Simulation summary

With PBEsol, we obtain for Ni2Cu3 (C2/m) a D_calc of 9.362 g/cm³, a nearest-neighbor distance averaged over all atoms of 2.398 Å, a lattice constant a of 11.45 Å, a b of 3.998 Å, a unit-cell parameter c of 2.423 Å and a conventional unit cell angle β of 100.0 deg. With optB88-vdW, we obtain for β-Nb2N (P-31m) a density of states within about 0.4 eV of the Fermi energy of 0.444 states/eV per atom. With LDA, we obtain for Ti2S3 (C2/m) (remark: doubtful: it includes the strain energy of another functional's geometry) a ΔEf of -1.64 eV per atom. Calculations on Cs2SeI4 (I4/mmm) (+2.4% biaxial strain in the (001) plane) with r2SCAN+D3(BJ) yield an ε(0) of 6.7. Calculations on Ba2CN2BrI (Cm) (at a pressure of 6 GPa) with r2SCAN yield an ε(0) of 7.3. With r2SCAN, we obtain for ZnAlPO (Pca21) a D_calc of 3.727 g/cm³, a nearest-neighbor distance averaged over all atoms of 2.000 Å, a lattice constant a of 6.090 Å, a b of 6.971 Å, a unit-cell parameter c of 5.849 Å and a mean nearest-neighbour distance of Al of 1.808 Å. Calculations on GaCu2BTe4 (I-4) (ε = +1% along [100], all other strain components zero) with r2SCAN (remark: doubtful) yield an ε(0) of 12.7. Calculations on MgPb2N6C6O6 (R-3) with HSE06 yield a ΔEf of -0.81 eV per atom. Calculations on PtSnS2Te2 (P3m1) ((0001)-plane biaxial strain: +1%) with rVV10 (remark: doubtful: it relaxed to a cell whose proportions differ from the given one's by over 8%) yield a volume of 25.7 Å³ per atom. Calculations on AlGaCu2Se4 (I-4) (+3.6% shear deformation between [110] and [001]) with PET-OMAD-S (machine-learned potential) yield an energy difference ΔE with respect to the unstrained lattice of 3.297 meV atom⁻¹ and a shear stress τ of 1.377 GPa. With GW (G₀W₀@HSE06), we obtain for delafossite AlAgO2 (R-3m) ((10-10)-plane biaxial strain: +1.5%) a calculated band gap Eg of 3.06 eV. In the lab, unstrained AlAgO2 (3-layer polytype, R-3m) shows a band gap of 3.2 eV (powder, diffuse reflectance). Calculations on GaAgY2 (P4/mmm) with PBEsol+SOC (remark: doubtful: it includes the strain energy of another functional's geometry) yield a ΔEf of -0.49 eV per atom.